Simulation summary

monoclinic Sc$_5$TiAs$_6$ (C2/m, #12), As$_{\mathrm{i}}^{0}$ center, periodic cell with 36 atoms
functional: BEEF-vdW
density of electronic states g(E) within roughly 0.4 eV on either side of the Fermi level: 0.375 states/eV per atom

rhombohedral BaNi$_4$O$_8$ (R$\bar{3}$m, #166), Si$_{\mathrm{O}}$ center (site 1 of 2), 1 of 16 replaced
functional: r2SCAN meta-GGA
density of electronic states g(E) within roughly 0.4 eV on either side of the Fermi level: 0.154 states/eV per atom
near-E$_F$ spin polarization: 49.24 %
largest local magnetic moment (spin contribution): 1.596 μ_B

(100)-oriented monoclinic Mg$_3$ZnIn surface (C2/m, #12), film thickness 10.0 Å
functional: HSE06 hybrid DFT
remark: doubtful
work function: 3.51 eV

(110)-oriented chalcopyrite ZnSnN$_2$ surface (I$\bar{4}$2d, #122), film thickness 5.0 Å
functional: HSE06 hybrid DFT
⟨d$_{NN}$⟩: 1.958 Å
film thickness t from the outermost nuclear positions: 3.511 Å
smallest interatomic separation: 1.900 Å

orthorhombic SrRuO$_3$ (Imma, #74)
functional: MACE-MPA-0 (machine-learned potential)
E$_f$: -1.92 eV atom⁻¹

Sr$_2$RhGa$_6$, (10$\bar{1}$0)-cut slab, thickness ≈ 10 Å, indices referred to the ordered cell, Sn substituted for the outermost Ga
functional: DFT (PBEsol)
work function: 3.16 eV

trigonal La$_3$In$_2$Ge (P$\bar{3}$m1, #164)
functional: r2SCAN meta-GGA
density of electronic states g(E) within roughly 0.2 eV on either side of the Fermi level: 0.465 states/eV per atom

orthorhombic Pd$_4$Cd$_3$Ag$_2$ (Immm, #71)
functional: MACE-MPA-0 (machine-learned potential)
bulk modulus: 99 GPa

(001)-oriented tetragonal CaIn$_2$Ir$_4$Ge$_4$ surface (I$\bar{4}$2m, #121), film thickness 13.1 Å
functional: r2SCAN meta-GGA
⟨d$_{NN}$⟩: 2.506 Å
film thickness t from the outermost nuclear positions: 12.37 Å
smallest interatomic separation: 2.355 Å

tetragonal MnHg$_7$S$_8$ (P$\bar{4}$m2, #115), well-separated dopants
functional: DFT (PBEsol)
net spin magnetization integrated over the cell: 9.926 μ_B
largest local magnetic moment (spin contribution): 4.048 μ_B
pairwise interaction energy ΔE$_{int}$ (positive = repulsive): 0.017 eV

orthorhombic ordered Ti$_3$Al$_{0.5}$In$_{0.5}$O (Amm2, #38)
functional: SCAN+rVV10
density of electronic states g(E) within roughly 0.4 eV on either side of the Fermi level: 0.608 states/eV per atom

Pt7Cu (Fm-3m), Ga substituting for Cu, 1 in 4
functional: r2SCAN+SOC
density of electronic states g(E) within roughly 0.4 eV on either side of the Fermi level: 1.016 states/eV per atom

Sc4Zr2Al2SiC (I4/mmm)
functional: LAK
calculated E$_g$: 0.00 eV

(100)-oriented orthorhombic ZrTaN$_3$ surface (Pnma, #62), film thickness 5.7 Å
functional: DFT-LDA
electron affinity: 4.46 eV

orthorhombic CoPt$_3$Ni$_3$ (Imm2, #44)
functional: r2SCAN meta-GGA
total magnetic moment per atom: 0.80 μB per atom

VMoNi12InGa (I4mm)
functional: DFT (PBEsol)
density of electronic states g(E) within roughly 0.4 eV on either side of the Fermi level: 0.764 states/eV per atom
alloy formation enthalpy from the I4/mmm parent compounds VMoNi$_{12}$In$_2$ and VMoNi$_{12}$Ga$_2$: 7.495 meV per atom

(100)-oriented orthorhombic GeO$_2$ surface (Pnma, #62), film thickness 9.7 Å
functional: HSE12
calculated minimum direct band gap: 5.232 eV
observed: bulk GeO2 (rutile, P42/mnm): band gap 4.68 eV (10 K, optical absorption)

(10$\bar{1}$0)-oriented trigonal KFeMo$_2$O$_8$ surface (P$\bar{3}$m1, #164), film thickness 9.8 Å
functional: DFT (PBEsol)
remark: doubtful: two programs disagree under PBEsol
calculated E$_g$: 0.19 eV

(11$\bar{2}$0)-oriented trigonal YIr$_2$O$_6$ surface (P$\bar{3}$1m, #162), film thickness 5.2 Å
functional: HSE06 hybrid DFT
remark: not the ground state
total magnetic moment per atom: 0.33 μB per atom

trigonal Ti$_3$Cu$_4$Ge$_2$ (P31m, #157)
functional: DFT-LDA
density of electronic states g(E) within roughly 0.4 eV on either side of the Fermi level: 0.553 states/eV per atom

(010)-oriented monoclinic CuCdAlS$_3$ surface (Cm, #8), film thickness 5.7 Å
functional: BEEF-vdW
remark: doubtful: it includes the strain energy of another functional's geometry
surface energy per unit area: 0.50 J/m^2

orthorhombic CsPbI$_2$Cl (Pmn2$_1$, #31)
functional: DFT (PBEsol)
E$_f$: -1.33 eV atom⁻¹

tetragonal YGaAl$_6$N$_8$ (P$\bar{4}$2m, #111), Ba$_{\mathrm{Y}}$ center, 1 of 4 replaced
functional: DFT (PBEsol)
net spin magnetization integrated over the cell: 1 μ_B
largest local magnetic moment (spin contribution): 0.142 μ_B

trigonal ordered Ta$_{0.5}$Nb$_{0.5}$N (P321, #150), Va$_{\mathrm{N}}^{0}$ center (next to 3 Nb and 2 Ta), periodic cell with 36 atoms
functional: HISS
density of electronic states g(E) within roughly 0.4 eV on either side of the Fermi level: 0.143 states/eV per atom

orthorhombic RbKAuAs (Ama2, #40)
functional: r2SCAN meta-GGA
remark: doubtful
hole effective mass (harmonic mean over directions): 1.810 mₑ

monoclinic W$_3$P (C2, #5)
functional: DFT-LDA
density of electronic states g(E) within roughly 0.4 eV on either side of the Fermi level: 0.603 states/eV per atom

NiSn2 (Pnma)
functional: r2SCAN meta-GGA
E$_f$: -0.05 eV atom⁻¹

orthorhombic K$_2$AgSb (Cmcm, #63), Cd$_{\mathrm{Ag}}$ center, 1 of 8 replaced
functional: HSE06 hybrid DFT
remark: doubtful
net spin magnetization integrated over the cell: 0.500 μ_B
largest local magnetic moment (spin contribution): 0.040 μ_B

cubic TiFe$_3$C (Pm$\bar{3}$m, #221), Va$_{\mathrm{C}}^{0}$ center, periodic cell with 35 atoms
functional: HSE12s
density of electronic states g(E) within roughly 0.4 eV on either side of the Fermi level: 0.227 states/eV per atom

orthorhombic SnZnCoO4 (Imma, orthorhombic), neutral Co_i, 28-atom supercell
functional: DFT (PBEsol)
density of electronic states g(E) within roughly 0.4 eV on either side of the Fermi level: 0.382 states/eV per atom
near-E$_F$ spin polarization: -86.14 %
net spin magnetization integrated over the cell: 13.36 μ_B
largest local magnetic moment (spin contribution): 2.373 μ_B

tetragonal ordered In$_{0.4}$Ga$_{0.4}$Al$_{0.2}$Sb (I$\bar{4}$m2, #119), Zn$_{\mathrm{Ga}}$ center, 1 of 6 replaced
functional: N12
remark: doubtful: it includes the strain energy of another functional's geometry
energy of substitution: 0.56 eV

hexagonal CuNiO$_2$ (P6$_3$/mmc, #194), Mn$_{\mathrm{Ni}}$ center, 1 of 8 replaced
functional: HSE06 hybrid DFT
net spin magnetization integrated over the cell: 11 μ_B
largest local magnetic moment (spin contribution): 3.082 μ_B